1. monoclinic WTi2CaO8 in C2/m, (100) surface plane, 10.5 Å thick layer: PBEsol ionization potential (IP) 6.7 eV
2. orthorhombic YAsS in Pnma, phosphorus dopant on a sulfur site, 1-in-16 replacement: r2SCAN maximum atom-resolved spin moment 0.457 μB
3. Hf6C5O in C2/m: HISS (remark: doubtful) average DOS within approximately ±0.4 eV of the Fermi level 0.164 states/eV per atom
4. monoclinic Mo2Ti2NbS10 in Cm, neutral sulfur vacancy (site 4 of 10), supercell size: 30 atoms: GFN1-xTB (tight binding) average DOS within approximately ±0.4 eV of the Fermi level 0.789 states/eV per atom
5. tetragonal In2NbHf5 in I4/mmm, (100) surface plane, 10.8 Å thick layer: r2SCAN surface energy γ 1.7 J m-2
6. chalcopyrite cadmium germanium diarsenide, zinc dopant on a cadmium site, 1-in-10 replacement: r²SCAN+rVV10 energy of substitution -0.2 eV
7. Cs2VF6 in Fm-3m, Cr substituting for V, 1 in 4: BEEF-vdW total magnetization of the cell 5 μB, maximum atom-resolved spin moment 2.412 μB
8. orthorhombic InAgSr6 in Fmmm: PBEsol (remark: doubtful: it relaxed to a cell whose proportions differ from the given one's by over 8%) average DOS within approximately ±0.4 eV of the Fermi level 0.966 states/eV per atom
9. rhombohedral tristrontium dibismuthide in R-3: r2SCAN lattice parameter a 9.934 Å, lattice parameter c 21.31 Å
10. In2Ga4PAs5 in Cm, neutral As vacancy (site 5 of 5), 36-atom cell: HSE06 (remark: doubtful) total magnetization of the cell 0.500 μB, maximum atom-resolved spin moment 0.052 μB
11. Sc7CoBr12 in R-3, Se substituting for Br (site 1 of 2), 4.17% Se: PBEsol total magnetization of the cell 0.996 μB, maximum atom-resolved spin moment 0.066 μB
12. trigonal Pd2MnO6 in P-31m, neutral oxygen vacancy, supercell size: 27 atoms: HSE06 computed largest Eg near the Fermi energy 1.122 eV, computed HOMO-LUMO energy gap ΔEHL 1.122 eV, total magnetization of the cell 9 μB, maximum atom-resolved spin moment 2.854 μB
13. orthorhombic PdCaAs2 in Cmcm: PBEsol average DOS within approximately ±0.2 eV of the Fermi level 0.337 states/eV per atom, Voigt–Reuss–Hill shear modulus 22.82 GPa, VRH Young's modulus 62.63 GPa, Hill-averaged Poisson ratio 0.372, polycrystalline P-wave velocity 4.303 km/s, isotropic aggregate VS 1.940 km/s
14. α-PbO2-type germanium(IV) oxide: MACE-MPA-0 (machine-learned potential) Voigt–Reuss–Hill shear modulus 123.1 GPa, VRH Young's modulus 309.4 GPa, Hill-averaged Poisson ratio 0.257, polycrystalline P-wave velocity 7.879 km/s, isotropic aggregate VS 4.507 km/s, Debye temperature from elastic constants 702.5 K; vs lab value: GeO2 (amorphous): shear modulus = 18.7 GPa (glass, listed for glass transition range), Poisson's ratio = 0.192, longitudinal speed of sound = 3510 m/s; GeO2 (amorphous, vitreous): Young's modulus = 45 GPa (77 K); GeO2 (rutile, P42/mnm): transverse speed of sound = 4.9 km/s (298 K), Debye temperature = 773.3 K (293 K, from elastic constants, Hill average of single-crystal elastic constants, ultrasonic pulse)
15. monoclinic Sn5La2 in P2/m, barium dopant on a lanthanum site (12-fold site), 1-in-8 replacement: vdW-DF2 average DOS within approximately ±0.4 eV of the Fermi level 0.524 states/eV per atom
16. tetragonal silver zinc phosphate in I-4: PBEsol (remark: without LO-TO splitting) ω_max(Γ) 993 1/cm
17. In3Al2PAs4 in Imm2, (100) surface, 6.2 Å film: HSE06 surface energy γ 0.7 J m-2
18. tetragonal InRh2Nb2Sb in I-42d: r2SCAN E_f -0.5 eV/atom
19. hexagonal W3BaSe3 in P6_3/m: PET-MAD-S 1.6 (machine-learned potential) V/N 23 Å^3/atom
20. tetragonal GaInLi2Se4 in I-4, neutral gallium on the lithium site (site 1 of 2), relative to the pure elements, supercell of 40 atoms: MACE-MPA-0 (machine-learned potential) E_form 2.0 eV
21. monoclinic Zn3Ni7 in C2/m, (010) surface plane, 3.6 Å thick layer: PBEsol surface energy γ 2.2 J m-2
22. rhombohedral NiPtCoFe in R3m: PBEsol net magnetic moment μ 1.3 μB per atom; vs lab value: NiPtCoFe (alloy, Fm-3m): saturation moment per atom = 1.452 μB (50 K, isothermal magnetization)
23. rhombohedral PtTe in R-3m, selenium dopant on a tellurium site, 1-in-26 replacement: r2SCAN (remark: doubtful: it includes the strain energy of another functional's geometry) energy of substitution 0.1 eV
24. tetragonal Cu3AgLa2As4 in P-4m2, neutral oxygen interstitial, supercell size: 30 atoms: r2SCAN largest host-atom relaxation distance 0.572 Å
25. Rh8Ni in I4/mmm, (001) surface, 3.8 Å film: PBEsol computed band gap Eg 0.0 eV
26. cubic Ag3PSe4 in P-43n, tin dopant on a phosphorus site, 1-in-4 replacement: HSE06 computed largest Eg near the Fermi energy 0.826 eV, computed HOMO-LUMO energy gap ΔEHL 0.000 eV
27. tetragonal SnGe4Si in I-4m2: r2SCAN V/N 24 Å^3/atom
28. Y3Au2Al in P4/mmm: r2SCAN lattice parameter a 3.589 Å, lattice parameter c 10.83 Å, ρ 8.182 g/cm3, mean NN distance 3.088 Å, average distance from Al to its 8 nearest neighbors 3.140 Å
29. orthorhombic PdTa3 in Cmmm, (100) surface plane, 6.9 Å thick layer: r2SCAN WF 4.1 eV
30. Ni2Mo3O8 in P63mc, Bi substituting for Ni (6-fold site), 1 in 4: HISS (remark: doubtful: the cells may differ in a second way, such as a distortion that only some of them made, so their differences needn't come from the stated change) computed largest Eg near the Fermi energy 0.876 eV, computed HOMO-LUMO energy gap ΔEHL 0.520 eV, maximum atom-resolved spin moment 1.751 μB; vs lab value: undoped Ni2Mo3O8 (polar hexagonal A2Mo3O8 (kamiokite type), P63mc): band gap = 1.7 eV (single crystal, optical transmittance)
31. D019 InTi3, bismuth dopant on an indium site, 1-in-6 replacement: LDA average DOS within approximately ±0.4 eV of the Fermi level 1.293 states/eV per atom
32. tetragonal AuY5Te4 in I4/m, (001) surface plane, 12.1 Å thick layer: rMS-RPBEl (remark: doubtful: it includes the strain energy of another functional's geometry) surface energy γ 0.4 J m-2